Formula & Space group & Case & Functional & Remark & Result & experimental value \\
\hline
CHf2O6 & C2 & - & MACE-MPA-0+D3(BJ) (machine-learned potential) & - & volume 13 Å³ per atom & - \\
MoS2 & - & freestanding sheet, biaxial in-plane strain ε = +3% & HSE06 & - & ionization energy 6.3 eV & - \\
AgLiCuS2 & I-4m2 & - & PBEsol & - & formation energy -0.3 eV per atom & - \\
Co5Cu3 & Fmm2 & -1.5% (010) biaxial strain, out-of-plane dimension fixed & LDA & - & magnetic moment 0.9 μB per atom & - \\
HfZrO4 & P21/c & - & SevenNet-0 (machine-learned potential) & - & energy relative to the Pc structure 10.64 meV/atom & - \\
pyrochlore Cd2Sb2O7 & - & +3% [001] uniaxial strain, lateral dimensions fixed & PBEsol & doubtful & energy relative to the unstrained cell 8.925 meV/atom & - \\
HfCl4 & P2/c & - & r²SCAN & doubtful & hole mass (harmonic mean over directions) 1.771 m_e & - \\
rock-salt TiN & Fm-3m & - & TPSS & - & volume 10 Å³ per atom & volume 9.51 Å³/atom (diffraction) \\
RuSe2 & Pnnm & - & GW (G0W0@PBE) & - & calculated smallest direct gap 1.046 eV & - \\
Ti6InAlC2 & P4/mmm & - & PBE & - & density of states within about 0.2 eV of the Fermi level 0.619 states/eV per atom & - \\
Ge2SSe & P21/m & +3.6% biaxial strain in the (001) plane & LDA & - & hole mass (harmonic mean over directions) 0.407 m_e; energy relative to the unstrained cell 16.00 meV/atom; mean in-plane stress, positive in tension 3.124 GPa & - \\
NbVO5 & Cm & -3.6% biaxial strain in the (001) plane & r²SCAN & - & electron effective mass 2.03 electron masses & - \\
ZrNb2N3 & Immm & +2% equibiaxial strain in (001) & LDA & - & density of states within about 0.2 eV of the Fermi level 0.392 states/eV per atom & - \\
PdTe2 & - & freestanding sheet, biaxial in-plane strain ε = -1% & PBEsol & doubtful & hole mass (harmonic mean over directions) 0.338 m_e & - \\
β-NaFeO2-type ZnGeN2 & - & +2% (001) biaxial strain, out-of-plane dimension fixed & PBE+D3 & - & calculated smallest direct gap 1.534 eV & ZnGeN2 (Pna21): band gap 3.4 eV (vapor-liquid-solid grown, photoluminescence) \\
Hg2SeS & P-4m2 & on the lattice of Cd2SeS & PBEsol & - & mean distance to the nearest neighbour 2.559 Å; mean distance from the Hg site to its 4 nearest neighbours 2.581 Å & - \\
CuAlO2 & P4/mmm & - & LDA+U & - & calculated band gap 0.0 eV & - \\
hexagonal InN & - & +1% equibiaxial strain in (0001) & PBE & - & energy relative to the unstrained cell 2.100 meV/atom; mean in-plane stress, positive in tension 2.312 GPa & - \\
Ba2TiSnO6 & Fm-3m & +2.25% biaxial strain in the (110) plane & PET-OMAD-S (machine-learned potential) & - & volume 14 Å³ per atom & - \\
GaAlO3 & R3m & -1% equibiaxial strain in (0001) & PBEsol & - & electron effective mass 0.33 electron masses & - \\
YGaAl2N4 & Pm & in the InGaAl2N4 lattice & PBEsol & - & hole mass (harmonic mean over directions) 2.465 m_e & - \\
In3GaS4 & P3m1 & - & PBE+D3(BJ) & - & volume 25 Å³ per atom & - \\
Sn2SSe & Pmn21 & - & TPSS & doubtful: it includes the strain energy of another functional's geometry & formation energy -0.5 eV per atom & - \\
HfTaC2 & P4/mmm & - & PBEsol & - & elastic constant C13 108.6 GPa; elastic constant C33 702.2 GPa; elastic constant C44 191.3 GPa & - \\